DFT results

SrAgZnAl2 (Imm2) | DFT-PBEsol | unit-cell edge length a: 4.357 Å | unit cell dimension b: 4.370 Å | cell length c: 11.00 Å | mass per unit volume: 4.993 g/cm3 | mean nearest-neighbour distance: 2.729 Å
ordered In0.5Ga0.5BP2 (Amm2) | DFT-PBEsol | unit-cell edge length a: 3.515 Å | unit cell dimension b: 7.054 Å | cell length c: 10.68 Å | mass per unit volume: 4.141 g/cm3 | mean nearest-neighbour distance: 2.127 Å
TiV3 (Cmcm) | DFT (r2SCAN) | unit-cell edge length a: 6.175 Å | unit cell dimension b: 8.724 Å | cell length c: 4.227 Å | mass per unit volume: 5.854 g/cm3 | mean nearest-neighbour distance: 2.562 Å
silver indium telluride (I-42m), +1% biaxial strain in the (110) plane | DFT (r2SCAN) | unit-cell edge length a: 6.389 Å | cell length c: 14.01 Å | mass per unit volume: 5.551 g/cm3 | mean nearest-neighbour distance: 2.687 Å | shortest In–neighbor distance in the first coordination shell: 2.859 Å | maximum first-shell bond length around indium: 2.868 Å; vs measured: unstrained AgInTe2 (chalcopyrite, I-42d): density 6.08 g/cm³
palladium sulfate (C2/c) | DFT-PBEsol | unit-cell edge length a: 7.286 Å | unit cell dimension b: 6.389 Å | cell length c: 7.567 Å | mass per unit volume: 3.898 g/cm3 | mean nearest-neighbour distance: 1.577 Å | interaxial angle β in the conventional cell: 101.6 deg; vs measured: a = 7.84, b = 5.18, c = 7.91 Å (on the paper's own axes)
BaSr2Tl3S3Cl3 (Cm), -1% biaxial strain in the (001) plane | DFT (r2SCAN) | unit-cell edge length a: 7.471 Å | unit cell dimension b: 12.94 Å | cell length c: 8.329 Å | mass per unit volume: 4.878 g/cm3 | mean nearest-neighbour distance: 2.979 Å | shortest Sr–neighbor distance in the first coordination shell: 2.936 Å
arsenic triselenide (P-3m1) | r²SCAN+D3(BJ) | unit-cell edge length a: 3.759 Å | cell length c: 9.502 Å | mass per unit volume: 5.524 g/cm3 | mean nearest-neighbour distance: 2.648 Å; vs measured: As2Se3 (amorphous): density 4.62 g/cm³ (290 K)
GeSi2 (P-3m1), at 0.5 GPa | DFT (r2SCAN) | unit-cell edge length a: 3.888 Å | cell length c: 9.517 Å | mass per unit volume: 3.433 g/cm3 | mean nearest-neighbour distance: 2.365 Å | shortest Ge–neighbor distance in the first coordination shell: 2.387 Å | maximum first-shell bond length around germanium: 2.401 Å
HfZrPtSe6 (P3m1) | r²SCAN+D3(BJ) | unit-cell edge length a: 3.744 Å | cell length c: 17.83 Å | mass per unit volume: 7.202 g/cm3 | mean nearest-neighbour distance: 2.621 Å | shortest Zr–neighbor distance in the first coordination shell: 2.681 Å | maximum first-shell bond length around zirconium: 2.682 Å
ScHfIr2 (Cmmm) | DFT (r2SCAN) | unit-cell edge length a: 6.247 Å | unit cell dimension b: 6.956 Å | cell length c: 3.128 Å | mass per unit volume: 14.85 g/cm3 | mean nearest-neighbour distance: 2.812 Å
ordered In0.25Ga0.75P0.75As0.25 (R3m) | DFT (r2SCAN) | unit-cell edge length a: 3.962 Å | cell length c: 39.17 Å | mass per unit volume: 4.602 g/cm3 | mean nearest-neighbour distance: 2.406 Å
ordered In0.75Ga0.25Sb0.25As0.75 (Amm2), +1.2% biaxial strain in the (100) plane | DFT (r2SCAN) | unit-cell edge length a: 4.297 Å | unit cell dimension b: 8.737 Å | cell length c: 12.38 Å | mass per unit volume: 5.435 g/cm3 | mean nearest-neighbour distance: 2.592 Å | shortest In–neighbor distance in the first coordination shell: 2.640 Å